First-principles data

Within GAM, PdB$_{2}$SiO$_{6}$ in R-3, #148 is found to have a volume of 9.3 Å³ per atom.
Within MACE-MPA-0 (machine-learned potential), ZnBePb$_{2}$Se$_{4}$ in Pmmm, #47 is found to have a volume of 25.0 Å³ per atom.
Within rigid-ion Morse (force field), gamma-nickel orthosilicate (-1% [111] uniaxial strain) is found to have a volume of 9.4 Å³ per atom. When unstrained Ni2SiO4 (Fd-3m) is measured, the volume is 9.30 Å³/atom (293 K, diffraction).
ZnInPSe in R3m was studied in N12, where its volume equals 23.9 Å³ per atom.
Zn$_{2}$Co$_{2}$ZrHf in Amm2, #38 was studied in r2SCAN, where its volume equals 15.0 Å³ per atom.
Within HSE06, Hf3Mn2Ag in P4/mmm (at 15 GPa) is found to have a volume of 15.7 Å³ per atom.
Within optB88-vdW, ZnPd$_{2}$Ag in P4/mmm, #123 (relaxed from P4/mmm) is found to have a volume of 15.6 Å³ per atom.
Within rigid-ion Morse (force field), LiAlO2 in R3m is found to have a volume of 9.7 Å³ per atom. In the lab, LiAlO2 (P41212) shows a volume of 10.52 Å³/atom (diffraction).
Within PBEsol, Pb$_{3}$GeS$_{2}$Se$_{2}$ in Cmmm, #65 is found to have a volume of 25.4 Å³ per atom.
PbPd6Bi in P4/mmm was studied in r2SCAN, where its volume equals 17.0 Å³ per atom.
orthorhombic antiperovskite Ca$_{3}$SiO in Pnma, #62 was studied in SOGGA, where its volume equals 20.2 Å³ per atom. As measured, Ca3SiO (Pnma) has a volume of 20.98 Å³/atom (diffraction).
Zn$_{6}$IrEuBa in P3m1, #156 was studied in HISS, where its volume equals 21.2 Å³ per atom.
TaSiC$_{2}$ in P3m1, #156 was studied in PBEsol, where its volume equals 12.2 Å³ per atom.
Within PBEsol, Ca2MoO5 in C2 (-1.5% biaxial strain in the (001) plane) is found to have a volume of 14.5 Å³ per atom.
Within r2SCAN, Cr7Sn in I4/mmm (remark: doubtful) is found to have a volume of 14.7 Å³ per atom.
Within EAM (force field), ordered W$_{1.5}$Mo$_{1.5}$Pt in P-4m2, #115 (+1.2% biaxial strain parallel to (001)) is found to have a volume of 17.0 Å³ per atom.
Within r2SCAN, PtPdLaGe$_{2}$ in F222, #22 (I-4m2-type ordering) is found to have a volume of 19.5 Å³ per atom.
Ag$_{3}$AuZn in Cm, #8 was studied in PET-MAD-S 1.6 (machine-learned potential), where its volume equals 16.8 Å³ per atom.
Fe3Se3S in R-3m was studied in r2SCAN, where its volume equals 19.3 Å³ per atom.
Within r2SCAN, NbRuCoAl in Pmmm is found to have a volume of 14.0 Å³ per atom.
Pd$_{3}$Co$_{2}$Fe$_{2}$ in R3m, #160 was studied in PBEsol, where its volume equals 12.7 Å³ per atom.
Within PBEsol, silver dimolybdate in P-1, #2 is found to have a volume of 13.4 Å³ per atom. Experimentally, it has a volume of 13.36 Å³/atom (diffraction).
Within r2SCAN, Zn$_{2}$Cd$_{4}$MgTe$_{7}$ in Imm2, #44 is found to have a volume of 33.0 Å³ per atom.
NbSi$_{2}$O$_{6}$ in P-31m, #162 (-0.75% [0001] uniaxial strain) was studied in PET-MAD-S 1.6 (machine-learned potential), where its volume equals 9.0 Å³ per atom.